{"compound": "Tm2Fe17C3", "space_group": "R-3m", "method": "r2SCAN", "remark": "4f moments left out", "magnetization M [μ_B/atom]": 1.90}
{"compound": "CsGaSe3", "space_group": "P21/c", "method": "derived from AMSET without the carriers' screening of phonons (r2SCAN's bands fitted to HSE06's, with spin-orbit coupling), and from the phonons' Boltzmann equation (r2SCAN+rVV10)", "p-type zT_max at 900 K with κ_lat extrapolated from 300 K": 0.392}
{"compound": "NaSCN", "space_group": "Pnma", "experimental value": "density 1.73 g/cm³", "method": "r2SCAN", "density [g/cm^3]": 1.79, "energy above the convex hull of competing phases [meV per atom]": 60, "energy of cohesion [eV atom⁻¹]": 4.56}
{"compound": "hexagonal ReCs6As4", "space_group": "P63mc", "method": "r2SCAN+rVV10, from the optical spectrum", "plasma frequency of the conduction electrons [eV]": 0.80}
{"compound": "Ta4Ni2N", "space_group": "Fd-3m", "method": "the bands' velocities (r2SCAN, with PBEsol's spin-orbit correction)", "ħω_p (r²SCAN) [eV]": 2.03}
{"compound": "tetragonal BaTe3", "space_group": "P-421m", "method": "PBE0", "cell volume per atom [Å3/atom]": 35.8}
{"compound": "(10-17)-oriented rhombohedral Cr2Nb2C3 surface", "space_group": "R-3m", "method": "r2SCAN", "work function [eV]": 3.94}
{"compound": "β-GaAgO2", "experimental value": "band gap 2.18 eV (β, cristobalite structure)", "method": "HSE06", "theoretical smallest direct gap [eV]": 1.96}
{"compound": "WMo", "space_group": "Cmmm", "method": "r2SCAN, harmonic", "lowest zone-centre optical mode frequency calculated with r2SCAN (negative if imaginary) [cm⁻¹]": 139, "r2SCAN maximum zone-center phonon frequency without the nonanalytic correction [cm⁻¹]": 252, "lowest phonon frequency at cell-doubling wave vectors from r2SCAN (negative values denote imaginary modes) [cm⁻¹]": 93, "softest unstable phonon frequency calculated with the r2SCAN functional (negative, or 0 if there is none) [cm⁻¹]": 0, "ω_max (r2SCAN) [cm⁻¹]": 270, "average phonon frequency (r2SCAN) [cm⁻¹]": 181}
{"compound": "Ti2IrGa3", "space_group": "P63/mmc", "method": "r2SCAN", "formation energy [eV atom⁻¹]": -0.65}
{"compound": "Zn2GeSiN4", "space_group": "Pmn21", "method": "r2SCAN", "high-frequency dielectric constant ε∞ (r2SCAN)": 5.13}
{"compound": "Fe3Si", "space_group": "P4/mmm", "experimental value": "Fe3Si (Fm-3m): volume 11.24 Å³/atom (diffraction)", "method": "r2SCAN", "cell volume per atom [Å3/atom]": 11.5}
{"compound": "Cd2ZnSe3", "space_group": "Imm2", "method": "HSE06", "formation energy [eV atom⁻¹]": -0.79}
{"compound": "tetragonal In5AgTe8", "space_group": "P-42m", "method": "perturbation theory (r2SCAN)", "high-frequency dielectric constant ε∞ used in the AMSET calculation": 9.4}
{"compound": "LuNiGa2", "space_group": "Cmcm", "method": "r2SCAN", "magnetization M [μ_B/atom]": 0.00}
{"compound": "Sc3CoGe3", "space_group": "C2/m", "method": "r2SCAN", "remark": "the magnetic order is undecided", "magnetization M [μ_B/atom]": 0.00}
{"compound": "monoclinic SiS2", "space_group": "P21/c", "method": "r2SCAN+rVV10", "r2SCAN-BTE κl ∥ a at 300 K [W/m-K]": 0.90, "component of the lattice thermal conductivity tensor along b at 300 K (DFT-r2SCAN, BTE) [W/m-K]": 2.51, "c-axis lattice thermal conductivity at 300 K from the Boltzmann transport equation with r2SCAN [W/m-K]": 2.93, "phonon MFP at 50% of cumulative κL at 300 K from the Boltzmann transport equation with r2SCAN [nm]": 11.2, "direction-averaged phonon thermal conductivity of the isotopically pure crystal at 300 K from the Boltzmann transport equation with r2SCAN [W/m-K]": 2.14, "four-phonon contribution to the total scattering rate of heat-carrying phonons at 300 K (BTE, r2SCAN) [%]": 15.3}
{"compound": "sulvanite-type TaCu3Se4", "experimental value": "band gap 2.36 eV (powder, optical measurement)", "method": "HSE06", "theoretical band-gap energy [eV]": 2.44}
{"compound": "monoclinic La2O6S", "space_group": "C2/c", "experimental value": "density 5.56 g/cm³ (directly measured density, not X-ray)", "method": "r2SCAN", "density [g/cm^3]": 5.44, "energy above the convex hull of competing phases [meV per atom]": -121, "energy of cohesion [eV atom⁻¹]": 6.05}
{"compound": "tetragonal Mo3Ta3N4", "space_group": "P4mm", "method": "r2SCAN+rVV10", "modulus of rigidity (G) [GPa]": 185, "Young's modulus of elasticity [GPa]": 469}
{"compound": "orthorhombic SnSc3Sb2", "space_group": "Cmcm", "method": "r2SCAN", "bulk modulus [GPa]": 71}
{"compound": "rhombohedral PbSb2Te4", "space_group": "R-3m", "method": "r2SCAN+rVV10", "max. principal κL (300 K, BTE, r2SCAN) [W/m-K]": 1.31}
{"compound": "(010)-oriented monoclinic Al2GaNa4Si3O12Br surface", "space_group": "Cc", "method": "r2SCAN", "surface energy per unit area [J/m2]": 1.01}
{"compound": "monoclinic NbSbO5", "space_group": "C2/c", "method": "r2SCAN", "magnetization M [μ_B/atom]": 0.00}
{"compound": "PbGeO3", "space_group": "R-3", "method": "perturbation theory (r2SCAN)", "high-frequency dielectric constant ε∞ used in the AMSET calculation": 4.4}
{"compound": "(10-10)-oriented rhombohedral Pd2Y3 surface", "space_group": "R-3", "method": "r2SCAN+rVV10", "work function [eV]": 3.38}
{"compound": "monoclinic SiC2N6H12F6", "space_group": "C2/m", "method": "r2SCAN+D4", "magnetization M [μ_B/atom]": 0.00}
{"compound": "rhombohedral In5MgS8", "space_group": "R-3m", "system": "spin-orbit: if heavy", "method": "r2SCAN", "electrical resistivity of a square nanowire 8 nm wide at 300 K (r2SCAN, with any SOC correction) [uOhm cm]": 104.1}
{"compound": "orthorhombic HfC2N4", "space_group": "Pbcn", "method": "a fit to the RPA's screening (on r2SCAN's bands)", "screening parameter [Å⁻¹]": 1.23}
{"compound": "orthorhombic Bi3TlO4Br2", "space_group": "Amm2", "method": "r2SCAN", "density [g/cm^3]": 8.21, "energy above the convex hull of competing phases [meV per atom]": 9, "energy of cohesion [eV atom⁻¹]": 3.52}
{"compound": "rhombohedral ScGaB2O6", "space_group": "R-3", "method": "HSE06", "BTE-calculated κ_latt in the direction of easiest heat flow at 300 K (DFT-HSE06) [W/m-K]": 14.52, "increase in lattice thermal conductivity on isotopic purification at 300 K (HSE06) [%]": 1.53}
{"compound": "hexagonal In3Pd2Dy3", "space_group": "P-62m", "method": "r2SCAN+rVV10", "width of the spectral range with hyperbolic behavior [eV]": 0.00, "chroma √(a*² + b*²)": 6, "lightness index L*": 76.9, "a* (CIE 1976 L*a*b*)": 3, "CIELAB yellow-blue coordinate b*": 5, "lowest plasma energy ħω_p over all polarisations [eV]": 2.97}